Simulation summary

* tetragonal CdKP (space group P4/nmm): r2SCAN meta-GGA volume 25.8 Å³/atom
* hexagonal Ru7Mo (space group P-6m2): HSE06 hybrid DFT volume 13.5 Å³/atom
* Ga2AlBP4 (space group P3m1), +1.5% biaxial strain in the (10-10) plane: r2SCAN+rVV10+SOC calculated band gap 0.86 eV
* rhombohedral SnCu4Sb10 (space group R3m): GGA-PBEsol elastic constant C44 12.74 GPa, Poisson's ratio (Hill average) 0.292, longitudinal speed of sound in a polycrystal 3.084 km/s, transverse speed of sound in a polycrystal 1.672 km/s, elastic Debye temperature 176.5 K
* trigonal Zr2SSeTe2 (space group P3m1): r2SCAN+D3(BJ)-ATM density of states within about 0.2 eV of the Fermi level 0.121 states/eV per atom
* rhombohedral NbHfC (space group R3m): PET-OMAD-S (machine-learned potential) volume 14.9 Å³/atom
* tetragonal Ga5As4Sb (space group I-4): MS0 (remark: doubtful: it includes the strain energy of another functional's geometry) formation energy -0.31 eV/atom
* rhombohedral IrMo3Zr2 (space group R-3m), +1.5% shear strain between [11-20] and [1-100]: GGA-PBEsol (remark: without LO-TO splitting) highest zone-center phonon 308 cm-1
* orthorhombic AgCu2Au (space group Pmmm): PET-MAD-S 1.6 (machine-learned potential) volume 14.5 Å³/atom
* trigonal Hg5Be3S6Se2 (space group P3m1): PET-OMat-S (machine-learned potential) volume 22.7 Å³/atom
* K3Na6As2P (space group Immm), -1.5% biaxial strain in the (010) plane: HSE06 hybrid DFT lowest optical phonon at the zone centre (negative if imaginary) 60.21 cm⁻¹
* AlB2-type VB2 (space group P6/mmm): r2SCAN meta-GGA volume 7.8 Å³/atom [experiment: volume = 7.82 Å³/atom (diffraction)]
* CdSb-type ZnAs, at 12 GPa: r2SCAN meta-GGA calculated band gap 0.63 eV [experiment: ZnAs (Pbca) at ambient pressure: band gap = 0.9 eV (diffuse reflectance)]
* cubic Hf3N4 (space group Fd-3m): r2SCAN meta-GGA static dielectric constant 51.2 [experiment: Hf3N4 (amorphous): static permittivity = 30 (film, grown by atomic layer deposition)]
* monoclinic AgScSe2 (space group C2/m): GGA-PBEsol (remark: doubtful: it relaxed to a cell whose proportions differ from the given one's by over 8%) formation energy -1.10 eV/atom
* monoclinic Cu3SrBa2O6 (space group C2/m), +0.8% biaxial strain in the (100) plane: r2SCAN meta-GGA lattice constant a 9.257 Å, lattice constant b 5.629 Å, lattice constant c 6.735 Å, density 6.150 g/cm³, mean distance to the nearest neighbour 2.154 Å, shortest distance from O to its first shell of neighbours 1.979 Å
* cubic Li2O (space group Fm-3m), +3% uniaxial strain along [001]: HSE06 hybrid DFT lowest optical phonon at the zone centre (negative if imaginary) 429.7 cm⁻¹
* Cu3PdNi4 (space group R-3m): MACE-MPA-0 (machine-learned potential) formation energy 0.03 eV/atom
* tetragonal Ba8Ge2AsP (space group I4/mmm): HSE06 hybrid DFT calculated band gap 0.00 eV
* tetragonal Zn2HgMgSe4 (space group I-42m): DD-r2SCANH calculated band gap 2.29 eV
* orthorhombic CoCrNb (space group Imma), at 6 GPa: HSE06 hybrid DFT volume 12.5 Å³/atom
* ScAlO3 (space group R-3): GGA-PBEsol static dielectric constant 15.8
* trigonal Zn5MgS4Se2 (space group P3m1), +2% biaxial strain in the (0001) plane, other dimensions held: GGA-PBEsol lowest optical phonon at the zone centre (negative if imaginary) 35.32 cm⁻¹, mean electronic relative permittivity 6.120, long-wavelength refractive index (mean over directions) 2.474, birefringence (extraordinary less ordinary index) -0.026
* ZnAl3 (space group Cmmm): SCAN+rVV10 calculated band gap 0.00 eV